Simulation summary

* beta-N₄Si₃, complex of Si-site Mg and Si-site C (MgSi–CSi), net charge 0 e: r2SCAN (remark: such values missed their lab check) initial-state N 1s core-level shift ΔEB with respect to the perfect crystal for the atom at 2.6 Å from the defect centre 1.95 eV, initial-state N 1s core-level shift ΔEB with respect to the perfect crystal for the atom at 2.8 Å from the defect centre 1.17 eV, initial-state N 1s core-level shift ΔEB with respect to the perfect crystal for the atom at 3.3 Å from the defect centre -1.68 eV, initial-state N 1s core-level shift ΔEB with respect to the perfect crystal for the atom at 3.5 Å from the defect centre -0.24 eV, initial-state N 1s core-level shift ΔEB with respect to the perfect crystal for the atom at 3.6 Å from the defect centre 0.27 eV, initial-state Si 2p core-level shift ΔEB with respect to the perfect crystal for the atom at 3.7 Å from the defect centre 0.19 eV
* fluorinated (1̄11) face of monoclinic-phase ZrO₂ carrying 18.0 fluorine atoms per square nanometer, surface Zr atom (bonded to 3 F and 4 O; 2.7 Å below the surface's top heavy atom; one of 3 alike): HSE06 ΔSCF on r2SCAN+rVV10 geometries (remark: its lab check passed, but had no case like this; the surface is metastable, as it has a lower form; its calibration, in a metal, may not carry over; less sure for a transition metal in a compound) vacuum-referenced Zr 3d5/2 core-level binding energy calibrated against one experimental peak 189.92 eV
* non-crystalline Ga-Zn oxide of metal composition Ga:Zn = 1:2, Zn atom (bonded to 5 O at 1.94 to 2.15 Å), quenched, defect-free, sample ID 2: LAK on r2SCAN geometries (remark: such values missed their lab check; a learned potential made the glass) ⁶⁷Zn quadrupole coupling constant (C_Q) -16.0 MHz
* Pt/Rh(100) (single adatom): transition-state theory on PBEsol with r2SCAN+rVV10's prefactor (remark: the same calculation in r2SCAN+rVV10 missed its lab check on barriers; the prefactor is assumed, and may be tenfold off) rate per path of the adatom exchange mechanism with a surface-layer atom at 25 °C 5.6e-10 s⁻¹, rate per path of the adatom exchange mechanism with a surface-layer atom at 100 °C 1.2e-05 s⁻¹, rate per path of the adatom exchange mechanism with a surface-layer atom at 250 °C 1.1 s⁻¹, rate per path of the adatom exchange mechanism with a surface-layer atom at 400 °C 580 s⁻¹
* bare Ru(0001), N atom (bonded to C and N, and to Ru of the surface) of intact adsorbed 1,2,4-triazole, coverage 0.99 per nm²: r2SCAN+rVV10 N-C bond distance 1.36 angstrom, d(N–N) 1.45 angstrom, N–Ru(surf) bond length 2.18 angstrom, height z (z = 0 at the top heavy atom of the adsorbate-free surface) 2.1 angstrom
* polar orthorhombic ZrO₂ (space group 29) with cation-site Ba at 3.12% and compensating O vacancies on 1.56% of the O sublattice, fully relaxed, one Zr₃₁BaO₆₃ special quasirandom structure (SQS), single-domain, x_1 along the long axis and x_3 along P, with P referenced to fluorite: PBEsol (remark: not checked against measurements) piezoelectric charge constant d33 -2.5 pm/V, piezoelectric charge constant d31 -2.1 pm/V, piezoelectric charge constant d32 -4.1 pm/V, piezoelectric charge constant d15 -3.4 pm/V, piezoelectric charge constant d24 8.7 pm/V, d33,f of a substrate-clamped film along the c axis -4.49 pm/V
* IrSi [Pnma], (102) surface, outer planes as cut: Ir/Ir/Si/Ir at depths of 0.0/0.5/1.1/1.4 Å, axes: 5.6 × 3.3 × 6.3 Å: RPBE//rev-vdW-DF2 (remark: not checked against measurements) vacuum work function 4.5 eV; vs experimental value: IrSi (Pnma): work function 5.08 eV (photoemission in UHV)
* non-crystalline In-Zn oxide of metal composition In:Zn = 1:1, O atom (bonded to 2 In and 2 Zn; 3.19 Å from the defect) at interstitial H (charge +1; as a hydroxyl; nearest metals In at 2.3 Å, Zn at 2.5 Å, In at 2.6 Å, In at 2.6 Å and In at 2.9 Å): HSE06 on r2SCAN geometries (remark: such values missed their lab check; a learned potential made the glass) electric quadrupole coupling constant C_Q of the O-17 nucleus 1.20 MHz
* AlPt [P2₁3], substitutional O (O_Pt) in the off-centre configuration: LAK + defect scattering theory (remark: not checked against measurements; only the initial slope, as a whole at.% may add far less) Δρ0/c in the dilute limit 191 μΩ cm per at.%
* zinc blende AlAs [#216], substitutional Br impurity at the As site: DD-RSH-CAM (remark: a charge may not be stable) zero-phonon line (ZPL) for hole capture at q = +1 1.70 eV, Franck–Condon shift for hole capture at charge +1 0.47 eV, mean energy of the phonons coupled to hole capture by a centre of charge +1 25 meV, lower bound on the Huang–Rhys factor S for hole capture in charge state +1 18.5, classical NMP hole-capture barrier (initial charge state +1) 0.80 eV, peak photon energy emitted if hole capture by the +1 charge state is radiative 1.23 eV
* non-crystalline In-Zn oxide of metal composition In:Zn = 5:1, O atom (bonded to 4 In; 3.35 Å from the defect) (the lower in shift of 2 such) at an O vacancy holding one H (charge -1; as H on metal; the missing O was bonded to 3 In; nearest metals In at 1.9 Å, In at 2.0 Å, In at 2.4 Å, In at 2.7 Å and Zn at 4.0 Å): r2SCAN (remark: not checked against measurements; a learned potential made the glass; the structure isn't a minimum in HSE06; it may ionize in a larger cell; metals trap two of the electrons, and in HSE06 such forms are almost never as stable as charge +1; without the cell's charged background, about 0.2 eV higher per unit of positive charge; with the core hole its sign may differ) initial-state ΔBE(O 1s) vs. the O mean in the defect-free film 0.22 eV, defect-induced initial-state shift in the O 1s binding energy of the same atom 0.10 eV
* amorphous In-Ga oxide (In:Ga = 1:2), Ga atom (neighbours O at 1.84, 1.86, 1.88 and 1.89 Å; nearest metal Ga at 3.10 Å), defect-free, quenched sample 1: HSE06 ΔSCF on r2SCAN geometries (remark: not checked against measurements; a learned potential made the glass) Ga 2p chemical shift in binding energy, referenced to the average of all Ga sites in the defect-free film 0.03 eV
* an O vacancy in amorphous In-Ga-Zn oxide (In:Ga:Zn = 5:1:6), 162-atom sample no. 5: HSE06 (relaxed in HSE06) + transition-state theory with r2SCAN prefactors (remark: a learned potential made the glass; not checked against measurements) activation energy of the defect diffusion coefficient, charge +2, 100–400 °C 1.06 eV, log10 of the Arrhenius prefactor of the diffusivity in cm²/s for charge +2 between 100 and 400 °C -1.2
* Mo in place of one Si atom 5.1 Å below the Si-terminated C49-TiSi2(021) surface, axes a < c < b: BEEF-vdW on rescaled rev-vdW-DF2 geometries (remark: the same calculation in rev-vdW-DF2 missed its lab check on pure metals; the real surface would probably be partly covered by its own adatoms) E_sub (Mo replacing Si, solid Mo and Si as references) 2.12 eV
* H₂O on (2×1) Si₀.₅Ge₀.₅(100) with the dimer dangling bonds saturated by hydrogen, one H per dimer atom, 0.82 intact molecules per nm²: r2SCAN+rVV10 (remark: not checked against measurements; one random arrangement of the alloy) adsorption energy E_ads (negative = exothermic) -0.26 eV
* polar orthorhombic ZrO₂ (space group 29) with cation-site Sr at 6.25% and compensating O vacancies on 3.12% of the O sublattice, (001) film, in-plane biaxial strain 0%, a single quasi-random Zr₃₀Sr₂O₆₂ configuration: r2SCAN+rVV10 (remark: not checked against measurements) unit-cell parameter a 5.293 angstrom, unit-cell dimension along the b axis 5.067 angstrom, c-axis lattice constant 5.134 angstrom